Calculated properties

Within SCAN, Ba2TiSnO6 [P4/mmm, no. 123] (biaxially strained by +1% in the (110) plane) is found to have a conduction-band effective mass of 0.39 m_e.
Within PBEsol, CrWN2 [Pmm2, no. 25] (remark: doubtful) is found to have a D(E) averaged from about 0.2 eV below to about 0.2 eV above E_F of 0.612 states/eV per atom and an average Fermi velocity of 3.428 10⁵ m/s.
Within PBE, Fe6ZnSn [P2/m, no. 10] is found to have a cell volume per atom of 13.4 Å³/atom.
Within HSE06@PBE, GaAlBN3 [P3m1, no. 156] is found to have a computed E_g (direct) of 4.316 eV.
Within PET-OMAD-S (machine-learned potential), CaZrGe2Si2 [Imm2] is found to have a cell volume per atom of 19.5 Å³/atom.
Within PET-OMat-S (machine-learned potential), dimolybdenum nitride (Mo2N) [R-3m, no. 166] (biaxially strained by -1.5% in the (0001) plane) is found to have a strain energy E_s of 6.783 meV/atom and a mean in-plane stress (negative in compression) of -5.910 GPa.
Within PET-MAD-S 1.6 (machine-learned potential), W3CrO12 [Pmm2, no. 25] is found to have a frequency of the lowest Γ-point optical mode (negative values denote imaginary frequencies) of -218.7 cm-1.
Within PET-OMAD-S (machine-learned potential), Ba2LaNbO6 [C2/m, no. 12] (+1.5% axial strain in the [001] direction) is found to have a strain energy E_s of 1.577 meV/atom and a stress along the uniaxial loading direction (positive for tension) of 2.131 GPa.
Within r2SCAN, 2H-SiC [P63mc] (started as wurtzite) (remark: doubtful: it includes the strain energy of another functional's geometry) is found to have an energy per atom referenced to the P3m1 structure of 3.87 meV/atom.
Pt5NiGe3Si [Amm2, no. 38] (strained +2.25% in shear between [010] and [100]) was studied in PBEsol, where its avg. NN distance r_NN equals 2.454 Å, its minimum first-shell distance around Pt equals 2.409 Å and its longest Pt bond length in the first coordination shell equals 2.979 Å.
SnZrO3 [P4mm] was studied in r2SCAN, where its cell volume per atom equals 14.5 Å³/atom.
wurtzite copper(I) iodide [P6_3mc, no. 186] (+0.8% axial strain in the [0001] direction) was studied in PBE, where its unit-cell parameter a equals 4.279 Å, its cell length c equals 7.115 Å, its density ρ equals 5.606 g/cm3, its avg. NN distance r_NN equals 2.636 Å, its minimum first-shell distance around I equals 2.636 Å and its longest I bond length in the first coordination shell equals 2.638 Å. Experimentally, unstrained CuI (marshite, F-43m) has a density of 5.67 g/cm³. Experimentally, unstrained CuI (β (wurtzite), P63mc) has a = 4.31 Å (high-temperature phase, stable 402-440 C, high-temperature X-ray diffraction).
mercuric bromide (HgBr2) [P4_2/nmc, no. 137] was studied in HSE06@PBE, where its computed E_g (direct) equals 2.355 eV. In the lab, HgBr2 (Cmc21) shows a band gap of 3.5 eV (end member of Hg(Br,I)2 series).
CsCeO2 [P4/mmm] (+2% uniaxial strain along [001]) was studied in LDA, where its net magnetic moment μ equals 0.06 μB per atom.
Within Stillinger-Weber (force field), an atomically thin sheet of WSSe (under an in-plane biaxial strain of +1%) is found to have a strain energy E_s of 2.763 meV/atom and a mean in-plane stress (σ_xx + σ_yy)/2 (negative in compression) of 1.454 N/m.
Within PBE, aluminum niobate (AlNbO4) [P-4m2, no. 115] is found to have a frequency of the lowest Γ-point optical mode (negative values denote imaginary frequencies) of 49.87 cm-1.
ordered In0.5Ga0.5N [P3m1, no. 156] (biaxially strained by -1.5% in the (11-20) plane) was studied in AM05, where its cell volume per atom equals 13.4 Å³/atom.
Within PET-OMAD-S (machine-learned potential), ordered PtGe0.125Si0.875 [Cm, no. 8] (biaxially strained by -0.5% in the (010) plane) is found to have a cell volume per atom of 15.0 Å³/atom.
Within r2SCAN, Pd3Bi2S2 [R-3m, no. 166] (strained +3.6% in shear between [0001] and [1-100]) is found to have a computed band gap of 0.00 eV.
Within WC, Sc2HfO5 [Cmc2_1, no. 36] (-3.6% [100] uniaxial strain, lateral dimensions fixed) (remark: doubtful) is found to have a hole eff. mass (directional harmonic avg.) of 1.196 m_e.
Within PBE, SrAg4PbO4 [C2, no. 5] is found to have a minimum first-shell distance around Ag of 2.079 Å and a longest Ag bond length in the first coordination shell of 2.105 Å.
Within LDA, α-Sn [Fd-3m] is found to have a G_VRH of 27.72 GPa, a VRH Young's modulus of 69.15 GPa, an elastic stiffness c11 of 72.23 GPa, an elastic stiffness c12 of 32.38 GPa, an elastic stiffness c44 of 34.57 GPa and a ν_H of 0.248. Experiment gives Sn (Fd-3m) a C11 of 69 GPa (inelastic neutron scattering), a C12 of 29.3 GPa (inelastic neutron scattering) and a C44 of 36.2 GPa (inelastic neutron scattering). Experiment gives Sn (I41/amd) a Poisson's ratio of 0.36. Experiment gives Sn (tetragonal, I41/amd) a shear modulus of 18.4 GPa. Experiment gives Sn (β (tetragonal), I41/amd) a Young's modulus of 44 GPa.
AgCuSn2 [P-3m1, no. 164] was studied in LDA (VWN), where its D(E) averaged from about 0.2 eV below to about 0.2 eV above E_F equals 0.347 states/eV per atom and its average Fermi velocity equals 10.57 10⁵ m/s.
Within PBE+D3(BJ), ordered Mg0.5Zn0.5Se [P3m1, no. 156] is found to have a cell volume per atom of 24.2 Å³/atom.